Calculated properties

When GeS2-II is calculated with DFT-PBE (remark: without LO-TO splitting), the highest optical phonon frequency at Γ is 385 cm-1. When MgCuSn (F-43m) is calculated with PET-OMAD-S (machine-learned potential) (remark: without LO-TO splitting), the highest optical phonon frequency at Γ is 229 cm-1. Experimentally, WS2 (P63/mmc) has a highest zone-centre phonon of 438 cm⁻¹ (at 300 K, by infrared reflectance, on a pressed pellet). When WS2 (P6_3/mmc) (biaxially strained by +2.4% in the (0001) plane, cell otherwise fixed) is calculated with PBE+D3(BJ) (remark: without LO-TO splitting), the highest optical phonon frequency at Γ is 427 cm-1. Experimentally, HfS2 (1T, P-3m1) has a highest zone-centre phonon of 340.2 cm⁻¹ (300 K, Raman scattering). When HfS2 (P63mc) is calculated with PBE+D3(BJ) (remark: without LO-TO splitting), the highest optical phonon frequency at Γ is 333 cm-1. We ran rigid-ion Morse (force field) on Li8GeO6 (R-3) (remark: without LO-TO splitting) and found that its highest optical phonon frequency at Γ is 795 cm-1. As measured, Mg2As2O7 (C2/m) has a highest zone-centre phonon of 1006 cm⁻¹ (powder, highest infrared absorption maximum). When thortveitite-type Mg2As2O7 is calculated with DFT-PBE (remark: without LO-TO splitting), the highest optical phonon frequency at Γ is 932 cm-1. We ran DFT-PBE on AgNaCl2 (P3m1) (remark: without LO-TO splitting) and found that its highest optical phonon frequency at Γ is 212 cm-1. When Al4PAs3 (Amm2) (+1.8% shear strain between [001] and [010]) is calculated with MACE-MPA-0 (machine-learned potential) (remark: without LO-TO splitting), the highest optical phonon frequency at Γ is 381 cm-1. We ran PET-OMat-S (machine-learned potential) on cubic RbPbI3 (Pm-3m) (remark: without LO-TO splitting) and found that its highest optical phonon frequency at Γ is 66 cm-1. When monoclinic NiP2 (C2/c) (under biaxial strain of -1.6% in the (100) plane) is calculated with DFT-PBEsol (remark: without LO-TO splitting), the highest optical phonon frequency at Γ is 487 cm-1. When InAlO3 (P6_3/mmc) is calculated with DFT-PBE (remark: without LO-TO splitting), the highest optical phonon frequency at Γ is 738 cm-1. We ran DFT-r2SCAN on Ta2ZrC3 (P-3m1) (uniaxial strain ε = +2.4% along [0001]) (remark: without LO-TO splitting) and found that its highest optical phonon frequency at Γ is 644 cm-1.